{"formula": "M'-YTaO₄", "case": "-1.5% (010) biaxial strain", "xc": "DFT (PBEsol)", "calculated bandgap energy [eV]": 4.02, "expt.": "YTaO4 (P2/c): optical gap = 5.1 eV (at an unstated temperature, from absorption and luminescence, on a powder)"}
{"formula": "Ge2Sn4SiC", "sg": "Amm2", "case": "+1.6% uniaxial strain along [100]", "xc": "hybrid DFT (HSE06)", "calculated bandgap energy [eV]": 0.00}
{"formula": "NaTlTe2", "sg": "P-4m2", "case": "on the lattice of NaInTe2", "xc": "HSE12s", "calculated bandgap energy [eV]": 0.77}
{"formula": "AcScTeO₆", "sg": "P312", "case": "+1% axial strain in the [0001] direction", "xc": "DFT (r2SCAN)", "calculated bandgap energy [eV]": 3.67}
{"formula": "BeGeSb2", "sg": "I-42d", "xc": "LC-ωPBE+SOC", "calculated bandgap energy [eV]": 4.18}
{"formula": "YBS₃", "sg": "C2/m", "case": "under biaxial strain of +2.25% in the (001) plane, other dimensions fixed", "xc": "DD-RSH-CAM", "calculated bandgap energy [eV]": 2.65}
{"formula": "Se₂I₂BrCl", "sg": "P1", "xc": "r2SCANh", "calculated bandgap energy [eV]": 1.57}
{"formula": "Cd₂MnI₆", "sg": "P3̄1m", "xc": "HLE17", "calculated bandgap energy [eV]": 2.42}
{"formula": "MgZn₂S₃", "sg": "I4̄m2", "case": "under +2.25% shear between [001] and [110]", "xc": "DFT (r2SCAN)", "calculated bandgap energy [eV]": 2.99}
{"formula": "In₃GaP₃As", "sg": "Amm2", "xc": "DD-r2SCANH", "calculated bandgap energy [eV]": 1.31}
{"formula": "WN", "sg": "P6̄2m", "xc": "hybrid DFT (HSE06)", "calculated bandgap energy [eV]": 0.00}
{"formula": "YNbN₂", "sg": "P6₃/mmc", "case": "+1.5% (0001) biaxial strain", "xc": "hybrid DFT (HSE06)", "calculated bandgap energy [eV]": 0.50}
{"formula": "CsKNaSb", "sg": "P3̄m1", "case": "uniaxially strained by -4.5% along [112̄0], zero transverse strain", "xc": "hybrid DFT (HSE06)", "calculated bandgap energy [eV]": 0.98}
{"formula": "Nb₃V", "sg": "Cmcm", "xc": "AM05", "calculated bandgap energy [eV]": 0.00}
{"formula": "K₂Cd₂OSe₂", "sg": "C2/m", "case": "-3% (010) biaxial strain", "xc": "hybrid DFT (HSE06)", "calculated bandgap energy [eV]": 2.40}
{"formula": "ZnAl₂S₄", "sg": "P4̄2m", "xc": "hybrid DFT (HSE06)", "calculated bandgap energy [eV]": 4.09, "expt.": "ZnAl2S4 (layered hexagonal): band gap = 4.36 eV"}